DFT results

1. CaO6I2 (C2/c): r2SCAN+rVV10 V/N 15.1 Å3/atom; vs lab value: CaO6I2 (P21/c): volume 15.66 Å³/atom (diffraction)
2. Al4NP2Sb (Amm2): BEEF-vdW ΔEf -0.35 eV atom⁻¹
3. monoclinic L-histidine (C6H9N3O2): rVV10 unit cell dimension a 5.134 Å, unit cell dimension c 9.509 Å, theoretical density 1.488 g cm⁻³, mean distance to the closest neighbouring atom 1.131 Å, lattice parameter β (conventional cell) 96.08 deg; vs lab value: a = 5.17, b = 7.388, c = 9.472 Å (single crystal, 298 K, single-crystal X-ray diffraction, on the paper's own axes)
4. Pb2GeTe3 (Immm): PET-MAD-S 1.6 (machine-learned potential) (remark: without LO-TO splitting) top zone-centre optical mode 110 cm^-1
5. AuY4AsSe2 (Imma): PBEsol ΔEf -1.49 eV atom⁻¹
6. Ag2InAsTe4 (I-4): mTASK electron band mass 0.36 m_e
7. Zr2Cu2GeSiSb2 (P-4m2): HSE06 K0 108 GPa
8. Pd5AuSb (P4/mmm): r2SCAN DOS near EF (about ±0.2 eV) 0.478 states/eV per atom, arithmetic mean of the Voigt and Reuss shear moduli 40.62 GPa, Hill Young's modulus EH 112.1 GPa, single-crystal elastic constant C11 186.4 GPa, single-crystal elastic constant C12 132.5 GPa, single-crystal elastic constant C13 143.4 GPa
9. Ga5P2AsSb2 (I-4m2): revTPSS ΔEf -0.20 eV atom⁻¹
10. Mg2MoSe5 (Cmcm), at 15 GPa: PBEsol DOS near EF (about ±0.4 eV) 0.491 states/eV per atom
11. zinc-blende strontia: optB88-vdW (remark: doubtful) Poisson's ratio (Hill) 0.416, polycrystalline longitudinal sound velocity 4.612 km s⁻¹; vs lab value: SrO (Fm-3m): Poisson's ratio 0.235 (isotropic average of measured elastic constants); SrO (rock salt, Fm-3m): longitudinal speed of sound 5.77 km/s (polycrystal)
12. C22H12N2O2S (P-1), P = 0.5 GPa: rVV10 (remark: doubtful) harmonic average of the effective mass of holes over crystal directions 6.093 m_e
13. ScInGaAlS6 (R3): PBEsol (remark: doubtful) harmonic average of the effective mass of holes over crystal directions 0.451 m_e
14. NbTi2AlN4 (R3m): SevenNet-0 (machine-learned potential) V/N 9.8 Å3/atom
15. AlBaAsPO8 (P3m1), +3.6% shear deformation between [1-100] and [0001]: r2SCAN mean distance to the closest neighbouring atom 1.725 Å, minimum first-shell coordination distance d_min of As 1.662 Å, distance from As to its farthest first-shell neighbor 1.674 Å
16. sellaite (magnesium fluoride): GW (G0W0 from PBE) computed direct gap Eg,dir 11.50 eV; vs lab value: band gap 12.0 eV
17. HgSb2SeSCl2 (Cm), -2% equibiaxial strain in (100): PET-OMat-S (machine-learned potential) (remark: doubtful: it relaxed to a cell whose proportions differ from the given one's by over 8%) E_strain 1.936 meV atom⁻¹, mean in-plane stress σ∥ (positive = tensile) -0.509 GPa
18. Au4SnGeSb2 (P2/m): r2SCAN V/N 22.1 Å3/atom
19. Mn3V (Pm-3m): PBEsol wavenumber of the lowest-lying optical phonon at the Brillouin zone centre (negative if imaginary) 152.6 cm^-1
20. Fe6Mn (C2/m): N12 (remark: not the ground state) net magnetic moment μ 0.53 Bohr magnetons per atom
21. NbGaBa2O6 (P4/mmm), uniaxially strained by -2.4% along [100]: MACE-MPA-0 (machine-learned potential) V/N 13.7 Å3/atom
22. Al3CuAg4 (P2/m): PBEsol wavenumber of the lowest-lying optical phonon at the Brillouin zone centre (negative if imaginary) 52.97 cm^-1
23. V3Rh (Pm-3n): PET-OMat-S (machine-learned potential) ΔEf -0.32 eV atom⁻¹
24. RuPtAgAl (F-43m): AM05 (remark: doubtful: the average over energy may be far from the value at the Fermi level itself, and can even change the other way) DOS near EF (about ±0.2 eV) 1.153 states/eV per atom